Computed values

| Formula | Symmetry | observed | Method | Remark | ΔH_f [eV atom⁻¹] |
|---|---|---|---|---|---|
| silver copper antimonide AgCu₂Sb | P3m1 | - | PW91 | - | 0.2 |
| molybdenum vanadium telluride MoVTe₄ | P6̄m2 | - | rev-vdW-DF2 | - | -0.3 |
| NbSSe | P3̄m1 | - | optB88-vdW | - | -1.1 |
| Au6CTe | P-6m2 | - | DFT (LDA) | - | 1.0 |
| MnWC2 | Amm2 | - | revPBE | doubtful: it includes the strain energy of another functional's geometry | 0.7 |
| strontium calcium ruthenium oxide SrCaRu₂O₆ | I4̄2m | - | DFT (LDA) | doubtful: it includes the strain energy of another functional's geometry | -2.2 |
| VMoC | I-4m2 | - | DFT-PBEsol | - | -0.3 |
| WSMoO₉ | P2/m | - | DFT-PBEsol | - | -1.4 |
| tungsten mononitride | Fm3̄m | WN (phase not stated): formation enthalpy = -24 kJ/mol | PET-OMAD-S (machine-learned potential) | - | 0.1 |
| ordered CdS₀.₅Se₀.₅ | R3m | - | PET-OMAD-S (machine-learned potential) | - | -0.6 |
| GeC₃ | P4̄m2 | - | DFT-PBE | - | 0.8 |
| lead mercury sulfide PbHg₄S₅ | Imm2 | - | PET-OMat-S (machine-learned potential) | - | -0.2 |
| Ba3ZrNb2O9 | P4/mmm | - | DFT-PBE | doubtful: it includes the strain energy of another functional's geometry | -3.0 |
| V₄Ti₄CN₇ | Amm2 | - | DFT-PBE | doubtful: it includes the strain energy of another functional's geometry | -1.5 |
| Pd₂SrAsGe | I4mm | - | DFT (LDA) | doubtful: it includes the strain energy of another functional's geometry | -0.8 |
| Rh-Co compound RhCo | Imma | - | DFT-PBE | doubtful: it includes the strain energy of another functional's geometry | 0.2 |
| InAl3Sb4 | R3m | - | DFT-r2SCAN | - | -0.2 |
| Sr2NiWS6 | Fm-3m | - | DFT-PBE | - | -0.8 |
| ZrTiO4 | I-4m2 | ZrTiO4 (orthorhombic alpha-PbO2 type, disordered, Pbcn): formation enthalpy = -2015 kJ/mol (powder, 298 K, oxide-melt solution calorimetry with tabulated oxide enthalpies) | DFT-PBE | - | -3.2 |
| ordered Si₀.₅Ge₀.₅ | Imm2 | - | DFT-PBEsol | - | 0.0 |
| Lu2GaAlO6 | R3 | - | DFT-PBEsol | - | -2.9 |
| Ru-Co compound Ru₂Co | C2/c | - | PET-OMat-S (machine-learned potential) | - | 0.1 |
| Al2NP | P-6m2 | - | PET-OMat-S (machine-learned potential) | doubtful: it includes the strain energy of another functional's geometry | 0.1 |
| B8N5P3 | P3m1 | - | r2SCAN+D3(BJ) | - | -0.4 |